First-principles data

formula, symmetry, system, method, remark, result, lab value
Hf3SSeTe4, P3m1, -, rVV10, without LO-TO splitting, top optical phonon 257 cm⁻¹, -
TiNb3, Immm, -, DFT (PBEsol), -, bulk modulus 162 GPa, -
Sc2ZnO4, R3m, -, DFT (r2SCAN), -, volume 12.2 Å³ per atom, -
CaZrPt2, P4/mmm, -, SevenNet-l3i5 (machine-learned potential), -, bulk modulus 103 GPa, -
Hf2TiSnSe8, C2/m, -, DFT (r2SCAN), doubtful: it includes the strain energy of another functional's geometry, energy of formation -1.17 eV per atom, -
Ga2Y3N5, R3m, -, DFT (PBEsol), doubtful, mean electronic relative permittivity 7.478; long-wavelength refractive index (mean over directions) 2.735, -
LaCu3, R-3m, -, DFT (r2SCAN), -, density 7.345 g/cm³; mean distance to the nearest neighbour 2.577 Å; lattice constant a 4.200 Å; lattice constant c 14.63 Å; mean distance from the La site to its 14 nearest neighbours 3.229 Å, -
Al2NP, R3m, -, DFT (PBEsol), -, volume 14.9 Å³ per atom, -
K3F2Br, Immm, +3% axial strain in the [100] direction, DFT (PBEsol), without LO-TO splitting, top optical phonon 223 cm⁻¹, -
PbMnF6, R-3, -, BEEF-vdW, doubtful: it includes the strain energy of another functional's geometry, energy of formation -2.51 eV per atom, -
RhCuTe4, P2/m, at p = 4 GPa, DFT (r2SCAN), -, volume 23.5 Å³ per atom, -
CsLuRuH6, F-43m, -, r²SCAN+D3(BJ)-ATM, -, calculated smallest direct gap 2.274 eV, -
Nb6IrAl, Pm-3, -, DFT (r2SCAN), -, density of states within about 0.2 eV of the Fermi level 0.822 states/eV per atom, -
MgZnIn, F-43m, -, DFT (PBEsol), -, volume 21.3 Å³ per atom, -
Na4AuI2Cl, P2/m, -, MACE-MPA-0+D3(BJ) (machine-learned potential), -, energy of formation -1.26 eV per atom, -
zirconium disilicide, P6422, -, MS-PBEl, -, density of states within about 0.2 eV of the Fermi level 0.410 states/eV per atom, -
SnPtTe4, Imma, -, DFT (PBEsol), -, volume 30.3 Å³ per atom, -
CoPt2Ni, P2/m, "+2.4% (001) biaxial strain, out-of-plane dimension fixed", hybrid DFT (HSE06), -, net moment 0.89 μB per atom, -
cadmium chloride, P-3m1, -, DD-RSH-CAM, -, calculated band gap 6.35 eV, "CdCl2 (phase not stated): band gap 6.7 eV (35 K, approximate, onset of interband transition above exciton peak, reflectance)"
Ta3Pt4, I4/mmm, -, MACE-MPA-0 (machine-learned potential), -, volume 16.6 Å³ per atom, -
Zr2VCrGe2, Immm, -, DFT (PBEsol), doubtful: the cell and its end members may not have kept one structure, energy of mixing from ZrVGe and ZrCrGe in the I4/mmm structure -15.54 meV/atom, -
AlZr3Ti2, P4/mmm, -, DFT (r2SCAN), doubtful, resistivity at 300 K 93.8 μΩ cm, -
rhombohedral graphite (C), R-3m, -, GFN1-xTB (tight binding), -, volume 8.5 Å³ per atom, volume 8.74 Å³/atom (diffraction)
MnRhPtAl, F-43m, on the lattice of MnCoPtAl, DFT (LDA), -, net moment 1.08 μB per atom, -
YCuOS, R-3m, -, r²SCAN50, -, calculated smallest direct gap 5.600 eV, -
LaNi2P2, I4/mmm, -, MACE-MPA-0 (machine-learned potential), without LO-TO splitting, top optical phonon 296 cm⁻¹, -
K2HSCl, P21/m, -, DFT (r2SCAN), -, lowest optical phonon at the zone centre (negative if imaginary) 54.08 cm⁻¹; mean electronic relative permittivity 2.456; long-wavelength refractive index (mean over directions) 1.567, -
FrOsF6, R-3m, "biaxial ε∥ = -2%, (10-10) plane", DFT (PBEsol), -, "largest spin moment on one atom 1.585 μB; energy relative to the unstrained cell 1.348 meV/atom; mean in-plane stress, positive in tension -0.588 GPa", -
HfThF8, I-4m2, -, DFT (PBEsol), -, calculated band gap 6.66 eV, -
HfCuRhIn, F-43m, -, hybrid DFT (HSE06), -, energy of formation -0.57 eV per atom, -
W2ZnO4, Fd-3m, -0.75% biaxial strain in the (111) plane, DFT (PBEsol), -, "density of states within about 0.4 eV of the Fermi level 0.390 states/eV per atom; energy relative to the unstrained cell 0.409 meV/atom; mean in-plane stress, positive in tension -0.781 GPa", -
InGa3P4, Amm2, -, DFT (r2SCAN), -, mean electronic relative permittivity 8.975; long-wavelength refractive index (mean over directions) 2.996, -